First-principles data

1. cadmium dichloride [P4̄m2, no. 115], atomically thin sheet, 2-layer slab: LDA harmonic mean of the directional hole effective masses 1.121 m₀
2. ZnSn₂O₃ [P2₁/m, no. 11], atomically thin sheet, 2-layer slab: r2SCAN+D3(BJ) ionization energy 5.06 eV
3. α-germanium(II) selenide [Pnma, no. 62], atomically thin sheet, 4-layer slab: PBE0@PBE electron affinity (EA) 3.21 eV [measured: GeSe (Pnma): electron affinity = 4.27 eV (ionisation energy less the band gap)]
4. InPS₄ [C2, no. 5], germanium-for-phosphorus substitution, +0.75% biaxial strain in the (100) plane, 1/5 doping: PBEsol (remark: doubtful: the moment doesn't fit the electron count, so bands are partly filled on this k-mesh) total spin magnetic moment of the cell 0.501 μ_B, maximum site-projected spin moment 0.044 μ_B